crystal  symmetry  measured  theory  E$_{form}$ [eV per atom]
tetragonal MgAg$_2$SiSe$_4$  No. 82  -  DFT-r2SCAN  -0.62
rhombohedral ZnCuS$_2$  No. 160  -  DFT-r2SCAN  -0.59
tetragonal Cu$_4$Pd$_2$Sr$_3$As$_6$  No. 119  -  DFT-r2SCAN  -0.68
tetragonal WO$_3$  No. 130  WO3 (yellow, P21/c): formation enthalpy = -200.8 kcal/mol (298 K)  r2SCAN+U  -2.20
Ge2Te3  P-31m  -  rev-vdW-DF2  -0.03
triclinic Bi$_3$Zn$_8$Sb$_{13}$  No. 1  -  r2SCAN+rVV10  -0.01
hexagonal Co$_3$Ge  No. 194  -  DFT-r2SCAN  0.07
monoclinic Sm$_3$O$_7$P  No. 14  -  DFT-r2SCAN  -3.37
rhombohedral Mo$_3$Sc$_4$  No. 148  -  revTPSS  0.17
V3NiB5  Cmcm  -  DFT-r2SCAN  -0.69
NaBaTiNbO6  R3m  -  DFT-HSE06  -2.89
CsBaCuO2  Pnma  -  r2SCAN+U  -1.81
rhombohedral NdOF  No. 166  formation enthalpy = -1202 kJ/mol (powder, 298 K, oxide melt drop solution calorimetry)  r2SCAN+rVV10  -4.14
MgNi6As4  P-6m2  -  DFT-r2SCAN  -0.31
orthorhombic BeMgTe$_2$  No. 33  -  DFT-HSE06  -0.73
In18O19  Imm2  -  r2SCANh  -1.55